* ordered Hf$_{0.5}$Ti$_{0.5}$O$_{2}$ (I4$_{1}$md): DFT-r2SCAN formation energy from the elements -3.61 eV per atom [lab value: HfTiO4 (orthorhombic alpha-PbO2 type, disordered, Pbcn): formation enthalpy -2034 kJ/mol (powder, 298 K, oxide-melt solution calorimetry with tabulated oxide enthalpies)]
* CaCo$_{2}$Sb$_{2}$ (I4/mmm): DFT-PBEsol formation energy from the elements -0.35 eV per atom
* SrCaAuP (Cm): DFT-r2SCAN formation energy from the elements -1.00 eV per atom
* Li$_{2}$H$_{8}$AsPC$_{2}$O$_{6}$ (P2$_{1}$): SCAN+rVV10 (remark: doubtful: it includes the strain energy of another functional's geometry) formation energy from the elements -1.22 eV per atom
* Sn$_{2}$Si$_{5}$C$_{6}$Ge (Cm): DFT-HSE06 formation energy from the elements 0.26 eV per atom
* Li$_{6}$Nb$_{2}$O$_{7}$ (P$\bar{1}$): DFT-r2SCAN formation energy from the elements -2.44 eV per atom
* Cu$_{8}$GaSi$_{2}$ (Immm): DFT (LDA) (remark: doubtful: it includes the strain energy of another functional's geometry) formation energy from the elements -0.03 eV per atom
* Hf$_{4}$NbMoC$_{4}$N$_{2}$ (C2): mBEEF (remark: doubtful: it includes the strain energy of another functional's geometry) formation energy from the elements -0.87 eV per atom
* Mn$_{2}$Pt$_{3}$Ni$_{5}$ (P4/mmm): DFT (LDA) (remark: doubtful: it includes the strain energy of another functional's geometry) formation energy from the elements 0.05 eV per atom
* Sr$_{2}$CaGa$_{2}$Ge$_{2}$ (Immm): r2SCAN-L (remark: doubtful: it includes the strain energy of another functional's geometry) formation energy from the elements -0.64 eV per atom
* Zn$_{4}$Ge$_{4}$TeSe$_{3}$ (P3m1): DFT (LDA) formation energy from the elements -0.01 eV per atom
* EuAgSeF (P4/nmm): DFT-r2SCAN (remark: doubtful: it includes the strain energy of another functional's geometry) formation energy from the elements -2.21 eV per atom
* Sc3Zn4Si2 (P-62m): DFT-r2SCAN formation energy from the elements -0.61 eV per atom
* PdPtNi$_{3}$GeSi$_{3}$ (Pm): PET-OMat-S (machine-learned potential) formation energy from the elements -0.39 eV per atom
* Nb3VO10 (Pm): rev-vdW-DF2 formation energy from the elements -2.69 eV per atom
* W$_{4}$Ni$_{3}$ (Cm): r2SCAN+rVV10 (remark: doubtful: it includes the strain energy of another functional's geometry) formation energy from the elements 0.27 eV per atom
* CsMgH$_{3}$ (R$\bar{3}$m): vdW-DF-C09 (remark: doubtful: it includes the strain energy of another functional's geometry) formation energy from the elements -0.45 eV per atom
* RuIr$_{2}$NiAl$_{4}$ (P4mm): DFT-PBEsol formation energy from the elements -0.82 eV per atom
* Nb$_{4}$GaC$_{3}$ (P6$_{3}$/mmc): GAM (remark: doubtful: it includes the strain energy of another functional's geometry) formation energy from the elements -0.23 eV per atom
* ordered AlP$_{0.4}$As$_{0.6}$ (Imm2): DFT-r2SCAN formation energy from the elements -0.67 eV per atom
* Sc$_{5}$SiS$_{5}$ (C2/m): DFT-PBEsol formation energy from the elements -1.79 eV per atom
* SrMgC4 (C2/m): DFT-PBEsol formation energy from the elements 0.28 eV per atom
* BaSr$_{3}$Ir$_{2}$O$_{8}$ (Amm2): SevenNet-l3i5 (machine-learned potential) formation energy from the elements -1.90 eV per atom
* MgZnGaPN$_{4}$ (Pc): DFT-PBEsol formation energy from the elements -0.72 eV per atom
* Y$_{2}$IrGe (P2$_{1}$/m): DFT-PBEsol formation energy from the elements -0.87 eV per atom
* Mn2FePtNiPd7 (Cm): r2SCAN+rVV10 (remark: doubtful: it includes the strain energy of another functional's geometry) formation energy from the elements -0.31 eV per atom
* Au$_{4}$Ag (C2/m): rMS-RPBEl (remark: doubtful: it includes the strain energy of another functional's geometry) formation energy from the elements -0.04 eV per atom
* Ta$_{2}$Ti$_{3}$C$_{5}$ (Immm): PET-OMat-S (machine-learned potential) formation energy from the elements -0.85 eV per atom
* RbSnCl$_{2}$I (P$\bar{1}$): r2SCAN+SOC (remark: doubtful: it includes the strain energy of another functional's geometry) formation energy from the elements -1.46 eV per atom
* Ti$_{2}$VSi$_{3}$ (Amm2): DFT-PBEsol formation energy from the elements -0.56 eV per atom
* InGa5TeSeS4 (Cm): r2SCAN+D3(BJ) formation energy from the elements -0.69 eV per atom
* Sr$_{3}$Sn$_{2}$GeF$_{18}$ (R32): BLYP+D3(BJ) (remark: doubtful: it includes the strain energy of another functional's geometry) formation energy from the elements -3.10 eV per atom